First-principles data

At the PBEsol (partly with r2SCAN force constants) + T-matrix and Boltzmann transport level, an antimony-for-silicon substitution in 4H-SiC (4H polytype, hexagonal (h) Si site, charge +1, no free-carrier scattering, 1e20 defects/cm³, averaged over directions) (remark: the same calculation in r2SCAN missed its lab check on dopants that give free carriers; the defect's scattering is probably a little low; from a small supercell, whose images affect the defect strongly) shows a lattice thermal conductivity (LTC) at T = 200 K of 237 W/(m·K), a lattice thermal conductivity (LTC) at T = 400 K of 120 W/(m·K) and a lattice thermal conductivity (LTC) at T = 600 K of 83.2 W/(m·K).
According to HSE06 (partly with r2SCAN force constants) + Boltzmann transport (3- and 4-phonon and isotope scattering), C [Fd-3m] (remark: only informally compared with measurements) has a lattice thermal conductivity (LTC) at T = 200 K of 5780 W/(m·K), a lattice thermal conductivity (LTC) at T = 300 K of 2620 W/(m·K), a lattice thermal conductivity (LTC) at T = 400 K of 1750 W/(m·K) and a lattice thermal conductivity (LTC) at T = 600 K of 1080 W/(m·K). Measurements on it find a thermal conductivity of 2200 W/(m K) (300 K).
According to PBEsol (partly with r2SCAN force constants) + T-matrix and Boltzmann transport, a carbon-for-silicon substitution in β-Si3N4 (neutral, 1e20 defects/cm³, averaged over directions) (remark: the same calculation in r2SCAN missed its lab check; this method makes the pure crystal's conductivity far too high) has a lattice thermal conductivity (LTC) at T = 200 K of 204 W/(m·K), a lattice thermal conductivity (LTC) at T = 400 K of 90.9 W/(m·K) and a lattice thermal conductivity (LTC) at T = 600 K of 58.0 W/(m·K).
According to r2SCAN + T-matrix and Boltzmann transport, Pt on Si's site in diamond cubic Si [Fd-3m] (charge +1, 1 unpaired electron, no free-carrier scattering, 1e20 defects/cm³) (remark: this method missed its lab check on dopants that give free carriers; leaves out scattering by the defect's spin or reorientation; rough, as its electronic state depends on the k-points) has a lattice thermal conductivity (LTC) at T = 200 K of 54.3 W/(m·K), a lattice thermal conductivity (LTC) at T = 400 K of 36.5 W/(m·K) and a lattice thermal conductivity (LTC) at T = 600 K of 28.1 W/(m·K).
According to r2SCAN + T-matrix and Boltzmann transport, interstitial Mg in zinc-blende InP [F-43m] (charge +2, no free-carrier scattering, 1e20 defects/cm³) (remark: this method missed its lab check on dopants that give free carriers; the defect's scattering is probably a little low) has a lattice thermal conductivity (LTC) at T = 200 K of 43.5 W/(m·K), a lattice thermal conductivity (LTC) at T = 400 K of 23.7 W/(m·K) and a lattice thermal conductivity (LTC) at T = 600 K of 16.0 W/(m·K).
At the r2SCAN + T-matrix and Boltzmann transport level, H on O's site in beta-Ga2O3 [C2/m] (threefold (two tetrahedral Ga neighbors) O site, charge +1, no free-carrier scattering, 1e20 defects/cm³, averaged over directions) (remark: this method missed its lab check on dopants that give free carriers; the defect's scattering is probably a little low) shows a lattice thermal conductivity (LTC) at T = 200 K of 27.2 W/(m·K), a lattice thermal conductivity (LTC) at T = 400 K of 12.5 W/(m·K) and a lattice thermal conductivity (LTC) at T = 600 K of 8.20 W/(m·K).
According to PBEsol (partly with r2SCAN force constants) + T-matrix and Boltzmann transport, a niobium-for-gallium substitution in cubic GaAs (neutral, 2 unpaired electrons, 1e20 defects/cm³) (remark: the same calculation in r2SCAN missed its lab check; leaves out scattering by the defect's spin or reorientation; from a small supercell, whose images affect the defect strongly) has a lattice thermal conductivity (LTC) at T = 200 K of 36.4 W/(m·K), a lattice thermal conductivity (LTC) at T = 400 K of 19.2 W/(m·K) and a lattice thermal conductivity (LTC) at T = 600 K of 12.9 W/(m·K).
According to PBEsol (partly with r2SCAN force constants) + T-matrix and Boltzmann transport, a lead-for-aluminum substitution in w-AlN (charge -1, no free-carrier scattering, 1e20 defects/cm³, averaged over directions) (remark: the same calculation in r2SCAN missed its lab check on dopants that give free carriers; the defect's scattering is probably a little low) has a lattice thermal conductivity (LTC) at T = 200 K of 98.9 W/(m·K), a lattice thermal conductivity (LTC) at T = 400 K of 73.2 W/(m·K) and a lattice thermal conductivity (LTC) at T = 600 K of 56.8 W/(m·K).
At the PBEsol (partly with r2SCAN force constants) + T-matrix and Boltzmann transport level, magnesium in an interstitial position in cubic BN (charge +2, no free-carrier scattering, 1e20 defects/cm³) (remark: the same calculation in r2SCAN missed its lab check on dopants that give free carriers; the defect's scattering is probably a little low; from a small supercell, whose images affect the defect strongly) shows a lattice thermal conductivity (LTC) at T = 200 K of 552 W/(m·K), a lattice thermal conductivity (LTC) at T = 400 K of 249 W/(m·K) and a lattice thermal conductivity (LTC) at T = 600 K of 208 W/(m·K).
According to r2SCAN + T-matrix and Boltzmann transport, zinc in an interstitial position in wurtzite GaN (charge +2, no free-carrier scattering, 1e20 defects/cm³, averaged over directions) (remark: this method missed its lab check on dopants that give free carriers; the defect's scattering is probably a little low) has a lattice thermal conductivity (LTC) at T = 200 K of 146 W/(m·K), a lattice thermal conductivity (LTC) at T = 400 K of 77.9 W/(m·K) and a lattice thermal conductivity (LTC) at T = 600 K of 56.7 W/(m·K).
According to r2SCAN + T-matrix and Boltzmann transport, In on Ge's site in rutile GeO2 [P42/mnm] (charge -1, no free-carrier scattering, 1e20 defects/cm³, averaged over directions) (remark: this method missed its lab check on dopants that give free carriers; the defect's scattering is probably a little low) has a lattice thermal conductivity (LTC) at T = 200 K of 65.9 W/(m·K), a lattice thermal conductivity (LTC) at T = 400 K of 30.8 W/(m·K) and a lattice thermal conductivity (LTC) at T = 600 K of 20.3 W/(m·K).
According to PBEsol (partly with r2SCAN force constants) + T-matrix and Boltzmann transport, an iron-for-aluminum substitution in alpha-Al2O3 [R-3c] (neutral, 5 unpaired electrons, 1e20 defects/cm³, averaged over directions) (remark: the same calculation in r2SCAN missed its lab check; leaves out scattering by the defect's spin or reorientation) has a lattice thermal conductivity (LTC) at T = 200 K of 55.5 W/(m·K), a lattice thermal conductivity (LTC) at T = 400 K of 22.7 W/(m·K) and a lattice thermal conductivity (LTC) at T = 600 K of 14.9 W/(m·K).
According to r2SCAN + T-matrix and Boltzmann transport, a carbon-for-oxygen substitution in periclase (MgO) (charge +4, C relaxed off the site, like an interstitial beside a vacancy, no free-carrier scattering, 1e20 defects/cm³) (remark: this method missed its lab check on dopants that give free carriers; the defect's scattering is probably a little low) has a lattice thermal conductivity (LTC) at T = 200 K of 45.4 W/(m·K), a lattice thermal conductivity (LTC) at T = 400 K of 26.0 W/(m·K) and a lattice thermal conductivity (LTC) at T = 600 K of 18.3 W/(m·K).
According to PBEsol (partly with r2SCAN force constants) + T-matrix and Boltzmann transport, a scandium-for-hafnium substitution in monoclinic HfO2 [P21/c] (charge -1, no free-carrier scattering, 1e20 defects/cm³, averaged over directions) (remark: the same calculation in r2SCAN missed its lab check on dopants that give free carriers; the defect's scattering is probably a little low; the host's anharmonic force constants fit less well than usual) has a lattice thermal conductivity (LTC) at T = 200 K of 19.6 W/(m·K), a lattice thermal conductivity (LTC) at T = 400 K of 9.07 W/(m·K) and a lattice thermal conductivity (LTC) at T = 600 K of 6.12 W/(m·K).
According to PBEsol (partly with r2SCAN force constants) + T-matrix and Boltzmann transport, a zirconium-for-boron substitution in c-BP (charge +1, Zr relaxed off the site, no free-carrier scattering, 1e20 defects/cm³) (remark: the same calculation in r2SCAN missed its lab check on dopants that give free carriers; from a small supercell, whose images affect the defect strongly) has a lattice thermal conductivity (LTC) at T = 200 K of 184 W/(m·K), a lattice thermal conductivity (LTC) at T = 400 K of 95.3 W/(m·K) and a lattice thermal conductivity (LTC) at T = 600 K of 70.8 W/(m·K).
At the r2SCAN + T-matrix and Boltzmann transport level, hydrogen in an interstitial position in ZnInGaO4 [R3m] (ordered model, charge +1, no free-carrier scattering, 1e20 defects/cm³, averaged over directions) (remark: this method missed its lab check on dopants that give free carriers; the defect's scattering is probably a little low; the real, disordered material conducts heat much less well; rough, as an atom is too loosely held to be harmonic) shows a lattice thermal conductivity (LTC) at T = 200 K of 29.4 W/(m·K), a lattice thermal conductivity (LTC) at T = 400 K of 13.9 W/(m·K) and a lattice thermal conductivity (LTC) at T = 600 K of 9.31 W/(m·K).